Compound; Symmetry; System; measured; Functional; Result
monteponite (CdO); -; -; band gap = 0.84 eV (rocksalt, 300 K, indirect); HSE06; calculated E_gap 0.90 eV
Zr6SiSb2; P-62m; -; -; r2SCAN; magnetic moment 0.00 Bohr magnetons per atom
chalcopyrite Ga0.5Al0.5N; -; -; -; HSE06; "Heyd–Scuseria–Ernzerhof (HSE06) bulk modulus B 205 GPa; modulus of rigidity from HSE06 122 GPa; Young's modulus E from the HSE06 hybrid functional 305 GPa"
CdIn2SnN4; Pmc21; -; -; r²SCAN+rVV10; ΔEf -0.04 eV atom⁻¹
Mn2As2O7; C2/c; -; -; r2SCAN; "ρ_calc 4.45 g/cm3; energy relative to competing phases 30 meV/atom; cohesive energy per atom 4.56 eV atom⁻¹"
ordered CaSe0.5S0.5; Pmmn; -; -; evGW0 from r²SCAN; minimum direct band gap (evGW0) 4.71 eV
Ti6Ge5; Ibam; -; formation enthalpy = -771.1 kJ/mol, or -0.7265 eV/atom (powder, 298 K, Knudsen effusion mass spectrometry); r2SCAN; ΔEf -0.71 eV atom⁻¹
Sc3PbB5; P-6m2; -; -; r2SCAN; magnetic moment 0.00 Bohr magnetons per atom
AgTa2S4; P63/mmc; -; -; HSE06; calculated E_gap 0.00 eV
IrSiSe; P21/c; hydrogen interstitial; -; r²SCAN, against HSE06's band edges; "donor level below the CBM 0.34 eV; EA − EV 1.28 eV; depth ΔE of the deepest defect level from the closer of Ec and Ev 0.34 eV; H⁺ interstitial formation energy at the valence band edge 0.78 eV"
NaSnN; P63mc; -; -; HSE06; calculated smallest valence-to-conduction band separation at the same k-point 2.24 eV
Mg17Cd12; I-43m; -; -; r2SCAN; calculated E_gap 0.00 eV
Sm6MoO12; R-3; -; -; HSE06; "ρ_calc 7.21 g/cm3; energy relative to competing phases 13 meV/atom"
Cs3NaSe; Pm-3m; -; -; r²SCAN+rVV10; "ρ_calc 2.41 g/cm3; energy relative to competing phases 117 meV/atom; cohesive energy per atom 1.92 eV atom⁻¹"
Ni2ZnSn2; P-3m1; -; -; r2SCAN; "ρ_calc 8.55 g/cm3; energy relative to competing phases 39 meV/atom; cohesive energy per atom 3.62 eV atom⁻¹; density of states at the Fermi level 0.24 per eV per atom"
CsTi5O8; P1; -; -; r2SCAN; ΔEf -2.98 eV atom⁻¹